DFT results

formula; space group; system; experiment; method; remark; result
NaRuF6; P312; -; -; DFT-HSE06; -; formation energy -2.22 eV per atom
Cr10ReW; C2/m, No. 12; -; -; DFT-PBEsol; doubtful: it relaxed to a cell whose proportions differ from the given one's by over 8%; "density of states within about 0.4 eV of the Fermi level 0.828 states/eV per atom; spin polarisation near the Fermi level -3.34 %; highest zone-centre vibration of the computed cell 337.7 cm⁻¹; largest spin moment on one atom 0.522 μB; energy of mixing from WCr5 and ReCr5 in the Cmmm structure -1.675 meV/atom"
Ti3Au2Ga; P4/mmm; -; -; PET-OMAD-S (machine-learned potential); -; volume 15.8 Å³ per atom
Al2BGaSb4; Pm, No. 6; -; -; DFT-PBEsol; -; "transverse speed of sound in a polycrystal 2.671 km/s; elastic Debye temperature 298.8 K"
CoSn2; Fm-3m; -; CoSn2 (I4/mcm): volume = 18.42 Å³/atom (diffraction); DFT (LDA); -; volume 18.5 Å³ per atom
Be2CdS4Zn; Pc, No. 7; lattice fixed to that of Be2ZnCdSe4; -; DFT-HSE06; -; computed smallest direct gap 3.373 eV
Ba2Y2LiAg3; I4mm; -1% uniaxial strain along [001]; -; DFT-r2SCAN; -; volume 28.8 Å³ per atom
CPb8Si7; R3m, No. 160; lattice fixed to that of Sn8Si7C; -; DFT-r2SCAN; -; computed band gap 0.00 eV
NiAs-type IrSn; P63/mmc, No. 194; -; volume = 19.05 Å³/atom (diffraction); HISS; -; volume 19.0 Å³ per atom
MgSiAsP; I212121; -; -; DFT-r2SCAN; -; volume 22.1 Å³ per atom
AlHgIS; P3m1, No. 156; -; -; r2SCAN+D3(BJ); -; formation energy -0.76 eV per atom
As2B2GaN; P3m1, No. 156; -; -; DFT-HSE06; doubtful: it includes the strain energy of another functional's geometry; formation energy -0.26 eV per atom